Computed values

With r²SCAN, we obtain for FeBe5 (space group F-43m) a mean atomic volume of 8.4 Å^3/atom.

Calculations on TlBiOF2 (space group Pnma) with r2SCAN+rVV10 yield a mean atomic volume of 17.8 Å^3/atom.

With r²SCAN, we obtain for RbAlF4 (space group Pmmn) a mean atomic volume of 13.6 Å^3/atom. In experiments on RbAlF4 (Pmmn), the volume is 13.51 Å³/atom (diffraction).

With GGA-PBE, we obtain for C11b Cr2Al (space group I4/mmm) a mean atomic volume of 12.8 Å^3/atom.

Calculations on Rb5Sn2I3 (space group C2) with r2SCAN+rVV10 yield a mean atomic volume of 47.9 Å^3/atom.

Calculations on NiAs-type MnSe with HSE yield a mean atomic volume of 20.2 Å^3/atom. As measured, MnSe (P63mc) has a volume of 24.70 Å³/atom (diffraction).

With r2SCAN+U+rVV10, we obtain for Fe2WO6 (space group Pbcn) a mean atomic volume of 10.5 Å^3/atom. In the lab, Fe2WO6 (Pbcn) shows a volume of 10.59 Å³/atom (diffraction).

With B3LYP, we obtain for FeO (space group C2/c) a mean atomic volume of 10.6 Å^3/atom. As measured, FeO (R-3m) has a volume of 10.05 Å³/atom (10 K, diffraction).

Calculations on BiCuW2O8 (space group P-1) with GGA-PBE yield a mean atomic volume of 13.9 Å^3/atom. When BiCuW2O8 (P1) is measured, the volume is 13.12 Å³/atom (diffraction).

With r2SCAN+U, we obtain for GaMoO3 (space group C2/m) a mean atomic volume of 12.0 Å^3/atom.

Calculations on PbTaS2 (space group P63/mmc) with r²SCAN yield a mean atomic volume of 21.9 Å^3/atom.

With rev-vdW-DF2, we obtain for NaTaS3 (space group Cmcm) a mean atomic volume of 19.4 Å^3/atom.